compound & space group & case & theory & remark & result & experimental value \\
\hline
ordered InGa0.5Al0.5Se3 & C2/c & (010) slab, d_slab = 8.2 Å & DFT-HSE06 & - & mean NN distance 2.465 Å; slab thickness between the outermost nuclei 5.793 Å; shortest interatomic distance d_min 2.397 Å & - \\
Ag2GeS3 & Cmc21 & bismuth atom occupying a germanium lattice site (Bi_Ge), 1 out of 6 & DFT-HSE06 & doubtful: it includes the strain energy of another functional's geometry & substitution energy 1.78 eV & - \\
YGaI4 & C2/m & neutral oxygen in an interstitial position (O_i), 36 atoms per supercell & RS-DDH & - & calculated widest gap in the density of states around EF 2.167 eV; calculated HOMO-LUMO gap 2.167 eV & - \\
SrNi3Si2 & P63/mmc & neutral silicon vacancy defect (Vac_Si), 36 atoms per supercell, pure elements as reference & DFT-r2SCAN & - & formation energy 2.90 eV & - \\
4H-AgI & - & ultrathin sheet, 3L & rVV10 & - & electron affinity 4.41 eV & - \\
Tl2ZnF4 & I4/mmm & (001) surface, 13.8 Å film & DFT-r2SCAN & - & ionization potential (IP) 6.24 eV & - \\
V2Sn2SSe7 & Cm & P substituting for Se (site 5 of 7), 14.3% P & PBEsol+DMFT & - & largest local d moment surviving at long times in the paramagnet 1.692 Bohr magnetons; largest equal-time local magnetic moment of any d shell 2.303 Bohr magnetons & - \\
NbWAl6 & C2/m & (010) slab, d_slab = 5.8 Å & AM05 & - & E_vac − EF 4.07 eV & - \\
IrPt6Pd & P4/mmm & neutral Pd vacancy, 32-atom cell & GAM & - & density of electronic states g(E) within roughly 0.4 eV on either side of the Fermi level 1.544 states/eV per atom & - \\
VMo2CrN4 & P-6m2 & Nb substituting for Mo, 1 in 8 & DFT-r2SCAN & - & density of electronic states g(E) within roughly 0.4 eV on either side of the Fermi level 0.456 states/eV per atom & - \\
Sr2Ca2SiGe & Imma & - & SevenNet-l3i5 (machine-learned potential) & - & polycrystalline transverse sound velocity 2.159 km/s; Debye temperature (elastic) 226.5 K & - \\
ζ-Nb2O5 & - & lead atom occupying a niobium lattice site (Pb_Nb), 1 out of 8 & DFT-HSE06 & doubtful & calculated widest gap in the density of states around EF 1.851 eV & undoped Nb2O5 (Pbam): band gap = 3.35 eV (powder, diffuse reflectance) \\
CoCu6 & R-3m & - & DFT-PBEsol & - & single-crystal elastic constant C13 105.5 GPa; single-crystal elastic constant C33 310.5 GPa; single-crystal elastic constant C44 56.36 GPa; largest local spin magnetic moment μ_spin 1.542 Bohr magnetons; νH 0.331; longitudinal sound velocity vl (polycrystalline) 5.342 km/s & - \\
Co4Ni & C2/m & - & PBEsol+DMFT & - & largest local d moment surviving at long times in the paramagnet 0.737 Bohr magnetons; largest equal-time local magnetic moment of any d shell 1.602 Bohr magnetons; quasiparticle mass renormalisation 2.132 & - \\
ordered CaZn2Ge0.5Si1.5 & C222 & indium atom occupying a silicon lattice site (In_Si) (5-fold site), 1 out of 9 & r2SCAN+D3(BJ) & - & density of electronic states g(E) within roughly 0.4 eV on either side of the Fermi level 0.191 states/eV per atom & - \\
ZnGeO3 & Pnma & (100) surface, 7.6 Å film & HSE12s & - & calculated bandgap 3.62 eV & - \\